Simulation summary

MEAM (force field) gives PdNi3 (space group Fm-3m) an average volume per atom of 12.1 A^3/atom.
In experiments on PbSb2O6 (P-31m) at ambient pressure, the volume is 14.49 Å³/atom (diffraction). SevenNet-l3i5 (machine-learned potential) predicts that PbSb2O6 (space group P-31m) (at 4.5 GPa) has an average volume per atom of 14.5 A^3/atom.